First-principles data

formula & space group & case & functional & remark & result & measured \\
\hline
WMoSe$_4$ (tungsten molybdenum selenide) & P$\bar{6}$m2 & - & PBE+D3(BJ) & - & harmonic mean of the directional hole effective masses 0.887 m_0 & - \\
Al$_4$GeO$_8$ & C2/m & - & PBEsol & - & E$_f$ -2.82 eV atom⁻¹ & - \\
LiCaHGeO$_4$ & P2$_1$ & same cell size and shape as LiCaHSiO$_4$ & PBEsol & - & computed VBM–CBM gap 4.14 eV & - \\
Zr$_3$Al$_3$C$_5$ (zirconium aluminum carbide) & P6$_3$/mmc & -1% equibiaxial strain in (0001) & r2SCAN & - & DOS within ~0.4 eV of E$_F$ 0.084 states/eV per atom; E$_{strain}$ 3.880 meV atom⁻¹; average in-plane stress (σ$_{xx}$ + σ$_{yy}$)/2 (tensile > 0) -5.207 GPa & - \\
ReMoO$_6$ (rhenium molybdenum oxide) & - & nanosheet & PBE & doubtful & work function Φ 6.06 eV & - \\
chalcopyrite AgAlSe$_2$ & - & - & PBE & - & electron effective mass m* 0.13 m_0 & - \\
Ga$_3$AlO$_6$ (gallium aluminum oxide) & Cm & +3% (001) biaxial strain, out-of-plane dimension fixed & LDA & - & computed direct gap E$_g$,dir 2.296 eV & Al0.5Ga1.5O3 (alloy, monoclinic beta, C2/m): band gap 5.15 eV (film, XPS energy loss onset) \\
GaN (gallium nitride) & P$\bar{6}$m2 & - & rev-vdW-DF2 & without LO-TO splitting & ω$_{max}$(Γ) 710 cm^-1 & GaN (F-43m): highest zone-centre phonon 552 cm⁻¹ \\
Cd$_4$ZnTe$_5$ (cadmium zinc telluride) & Imm2 & - & r2SCAN & - & maximum distance from Te to its first-shell neighbors 2.841 Å & - \\
HfTiN$_2$ (hafnium titanium nitride) & P4/mmm & same cell size and shape as HfZrN$_2$ & PBE & - & DOS within ~0.2 eV of E$_F$ 0.463 states/eV per atom; Fermi-surface average of v$_F$ 6.711 10⁵ m/s; G$_{VRH}$ 127.2 GPa; polycrystalline Young's modulus (Hill) 303.5 GPa; elastic stiffness coefficient c$_{11}$ 343.2 GPa; elastic stiffness coefficient c$_{12}$ 75.77 GPa & - \\
cubic K$_3$Sb & - & - & GW (G₀W₀@PBE) & - & computed VBM–CBM gap 1.59 eV & band gap 1.4 eV (cubic, p-type photocathode) \\
Sb2V2P3Cl3 & Pmm2 & at 0.5 GPa & AM05 & - & DOS within ~0.2 eV of E$_F$ 0.709 states/eV per atom; spin polarisation in the vicinity of the Fermi level 40.59 %; maximum local spin moment 1.799 μ_B & - \\
Fe$_4$O$_3$S$_3$ & R32 & at 5 gigapascals & TPSS & not the ground state & DOS within ~0.2 eV of E$_F$ 0.650 states/eV per atom; spin polarisation in the vicinity of the Fermi level -99.12 %; maximum local spin moment 1.109 μ_B & - \\
h-WO$_3$ & P6/mmm & - & PBEsol & - & bulk modulus K 187 GPa & WO3 (P21/c): bulk modulus 27 GPa \\
MgTiO$_3$ (magnesium titanium oxide) & C2/m & +2% equibiaxial strain in (001) & rSCAN & - & harmonic mean of the directional hole effective masses 2.706 m_0 & - \\
Cu3Au-type ScPt$_3$ & - & - & PBEsol & - & average volume per atom 15.4 Å3/atom & volume 15.50 Å³/atom (diffraction) \\
Fe$_2$GeS$_2$Se & Pc & uniaxial strain ε = -2.4% along [001] & AM05 & - & computed direct gap E$_g$,dir 0.301 eV & - \\
Au$_4$VO$_4$ (gold vanadium oxide) & I$\bar{4}$2m & uniaxial strain ε = +2% along [001] & PBE & - & DOS within ~0.2 eV of E$_F$ 0.345 states/eV per atom & - \\
Li$_2$NbTaO$_6$ (lithium niobium tantalum oxide) & R$\bar{3}$ & - & PBE & - & average volume per atom 10.9 Å3/atom & - \\
AlBN$_2$ & Pmma & - & rev-vdW-DF2 & - & computed direct gap E$_g$,dir 2.629 eV & - \\
InGa$_2$AlS$_6$ (indium gallium aluminum sulfide) & R3 & - & MACE-MPA-0 (machine-learned potential) & - & average volume per atom 19.5 Å3/atom & - \\
Al$_3$V$_3$N$_8$ (aluminum vanadium nitride) & P$\bar{6}$ & uniaxial strain ε = -1.6% along [1$\bar{1}$00] & PBEsol & - & average volume per atom 12.4 Å3/atom & - \\
Ge2Sb4SeTe7 & Cm & -1.6% uniaxial strain along [010] & r²SCAN+rVV10 & - & E$_{strain}$ 1.507 meV atom⁻¹; uniaxial stress σ (positive in tension) -1.004 GPa & - \\
intermetallic MnFePd$_3$Ni$_3$ & Amm2 & uniaxial strain ε = +0.75% along [010] & MACE-MPA-0 (machine-learned potential) & - & average volume per atom 13.3 Å3/atom & - \\